Computed values

Calculations on HgZn3 (P63/mmc) with r²SCAN yield a shear modulus of 30 GPa and a Young's modulus E of 77 GPa.
With r²SCAN, we obtain for potassium pentavanadate (No. 157) a formation energy per atom of -2.54 eV atom⁻¹.
With HSE, we obtain for LiNbO3-type magnesium metastannate an atomic volume of 11.1 Å3/atom.
With a learned potential, on slabs that it relaxed and DFT didn't, we obtain for indium oxide (No. 60) a weighted surface energy ⟨γ⟩ from the Wulff construction (slabs optimised with an ML potential, not with DFT) of 1.62 J/m^2, a Wulff area fraction of the main facet family from slabs relaxed with a machine-learning potential but not with DFT of 25 %, a Wulff shape flatness (MLIP-relaxed slabs, no DFT relaxation) of 1.06, an equilibrium crystal shape (ECS) elongation from MLFF-relaxed slabs without DFT relaxation of 1.01 and a sphericity of the equilibrium crystal shape from slabs relaxed with a machine-learning potential rather than DFT of 0.97.
With GGA-PBEsol, we obtain for HfNb3O6 (No. 148) a density of 6.68 g/cc and an energy relative to competing phases of -6 meV atom⁻¹.
Calculations on a Ni5Cu2Zn6(110) slab (No. 217) (no spin) with r²SCAN yield a workfunction of 4.61 eV.
Calculations on BeAl2SiN4 (No. 31) with r²SCAN, averaged at 300 K, over all directions yield an average effective mass of holes of 1.19 m0.
Calculations on monoclinic neodymium oxide with r²SCAN+U yield a density of 7.08 g/cc and an energy relative to competing phases of 8 meV atom⁻¹. As measured, Nd2O3 (P-3m1) has a density of 7.2 g/cm³.
With r²SCAN+rVV10, we obtain for Na17CaMg18RhBi17 (No. 99) a density of 4.97 g/cc, an energy relative to competing phases of 43 meV atom⁻¹, an atomization energy per atom of 2.40 eV atom⁻¹ and a Fermi-level density of states of 0.04 per eV per atom.
Calculations on Cs3Al12O4N10 (No. 111) with HSE yield a theoretical energy gap of 0.00 eV.
Calculations on Th2Te3Se3 (No. 6) (start: r²SCAN) with G0W0 from r²SCAN yield a G0W0-corrected r2SCAN minimum direct band gap of 1.43 eV and a r2SCAN-based G0W0 direct–fundamental gap difference of 0.15 eV.
Calculations on Hg3(BF4)2F4 (No. 148) (start: r²SCAN) with G0W0 from r²SCAN yield a G0W0-corrected r2SCAN minimum direct band gap of 5.45 eV and a r2SCAN-based G0W0 direct–fundamental gap difference of 0.41 eV.
With r²SCAN, we obtain for silicon pyrophosphate (No. 176) (no spin) an atomic volume of 11.5 Å3/atom. Measurements on SiP2O7 (P21/c) find a volume of 11.01 Å³/atom (diffraction).
With r²SCAN, we obtain for silicon carbide (No. 36) a shear modulus of 180 GPa and a Young's modulus E of 423 GPa. In the lab, SiC (phase not stated) shows a Young's modulus of 440 GPa (ceramic, fully dense). In the lab, SiC (α, P63mc) shows a shear modulus of 177 GPa (ceramic, sintered).
Calculations on In2Mo5O10 (No. 12) with r²SCAN (remark: the magnetic order is undecided) yield a maximum magnetic moment on an individual atom of 0.24 μ_B, a saturation magnetization of 0.00 T and an absolute DOS spin polarization at EF of 0.00 %.
Calculations on a neutral Fe vacancy in Ti2FeCo3GaGe (P4/nmm) (Fe-rich) with r²SCAN yield a formation enthalpy of 0.19 eV.
Calculations on Cd7Te6S (No. 160) with r²SCAN yield a formation energy per atom of -0.58 eV atom⁻¹.
Calculations on Ag2PbBeS4 (No. 82) with r²SCAN+rVV10 yield a compression modulus of 65 GPa.
Calculations on Cs2SnTe4 (No. 62) with a learned potential, on slabs that it relaxed and DFT didn't yield a weighted surface energy ⟨γ⟩ from the Wulff construction (slabs optimised with an ML potential, not with DFT) of 0.28 J/m^2, a Wulff area fraction of the main facet family from slabs relaxed with a machine-learning potential but not with DFT of 41 %, a Wulff shape flatness (MLIP-relaxed slabs, no DFT relaxation) of 1.12, an equilibrium crystal shape (ECS) elongation from MLFF-relaxed slabs without DFT relaxation of 1.48 and a sphericity of the equilibrium crystal shape from slabs relaxed with a machine-learning potential rather than DFT of 0.91.
With r²SCAN+U, we obtain for In2V2O7 (Fd-3m) a maximum magnetic moment on an individual atom of 0.82 μ_B, a saturation magnetization of 0.20 T and a ferromagnetic stabilization energy relative to the lowest competing magnetic order of 2.9 meV per magnetic atom.
With r²SCAN, we obtain for pyrochlore-type Sr2Bi2O7 (remark: the magnetic order is undecided) a net magnetic moment μ of 0.03 Bohr magnetons per atom.
Calculations on FeSi22O44(AsO4) (No. 1) with r²SCAN yield a theoretical energy gap of 2.78 eV.
Calculations on tetragonal ruthenium sesquisilicide (No. 116) with r²SCAN yield a density of 6.92 g/cc, an energy relative to competing phases of 27 meV atom⁻¹ and an atomization energy per atom of 5.92 eV atom⁻¹. When it is measured, the density is 6.96 g/cm³ (tetragonal, 300 K).
Calculations on Ti8N11 (No. 12) with r²SCAN yield an atomic volume of 10.9 Å3/atom.